| crystal | symmetry | case | lab value | method | remark | result |
|---|---|---|---|---|---|---|
| cubic ZrC | - | - | shear modulus = 172 GPa (single crystal, 298 K), Young's modulus = 388 GPa (cubic, NaCl-type), C11 = 472 GPa (cubic, single crystal, 298 K), C12 = 100 GPa (rock salt (B1)), C44 = 159.3 GPa (single crystal, 298 K, carbon-deficient, ZrC0.89 to ZrC0.94) | r2SCAN meta-GGA | - | density of states within about 0.2 eV of the Fermi level 0.133 states/eV per atom; shear modulus (Hill average) 172.7 GPa; Young's modulus (Hill average) 414.6 GPa; elastic constant C11 475.6 GPa; elastic constant C12 108.3 GPa; elastic constant C44 165.7 GPa |
| Hf2CoGe | P21/m | - | - | vdW-DF3-opt1 | - | density of states within about 0.2 eV of the Fermi level 0.911 states/eV per atom |
| Fe3Sn | P63/mmc | ε_biax = +1% in the (10-10) plane | unstrained Fe3Sn (P63/mmc): ordered moment = 2.2 μB (for Fe, saturation magnetisation) | r2SCAN meta-GGA | - | density of states within about 0.2 eV of the Fermi level 0.513 states/eV per atom; spin polarisation near the Fermi level -32.65 %; largest spin moment on one atom 2.809 μB |
| TaIr7 | Fm-3m | - | - | rSCAN | - | density of states within about 0.2 eV of the Fermi level 0.772 states/eV per atom |
| Zr2Ir2InAl | P-6m2 | - | - | DFT (PBEsol) | - | density of states within about 0.2 eV of the Fermi level 0.552 states/eV per atom |
| La4GeSi3 | Pmm2 | ε_biax = +0.75% in the (001) plane | - | DFT (PBEsol) | - | density of states within about 0.2 eV of the Fermi level 0.917 states/eV per atom; energy relative to the unstrained cell 1.300 meV/atom; mean in-plane stress, positive in tension 1.057 GPa |
| UMn2Ge2 | I4/mmm | (001) biaxial strain, ε∥ = +3.6%, ε⊥ = 0 | - | HLE17 | doubtful | density of states within about 0.2 eV of the Fermi level 1.023 states/eV per atom; spin polarisation near the Fermi level -62.79 %; largest spin moment on one atom 3.777 μB |
| GaB2As2Sb | Imm2 | ε_biax = +1% in the (100) plane | - | HSE06 hybrid DFT | - | density of states within about 0.2 eV of the Fermi level 0.055 states/eV per atom |
| Pb3Ge2Sn | I-4m2 | (001) biaxial strain, ε∥ = -2.25%, ε⊥ = 0 | - | DFT (PBEsol) | - | density of states within about 0.2 eV of the Fermi level 0.245 states/eV per atom; energy relative to the unstrained cell 10.32 meV/atom; mean in-plane stress, positive in tension -2.169 GPa |
| Hf2Co2Cu | P4/mbm | - | - | AM05 | - | density of states within about 0.2 eV of the Fermi level 0.968 states/eV per atom |
| Ti3Ru2Cu | P-3m1 | - | - | DFT-LDA | - | density of states within about 0.2 eV of the Fermi level 0.598 states/eV per atom |
| Cs2KVI6 | Fm-3m | - | - | MS2 | doubtful: the average over energy may be far from the value at the Fermi level itself, and can even change the other way | density of states within about 0.2 eV of the Fermi level 0.802 states/eV per atom |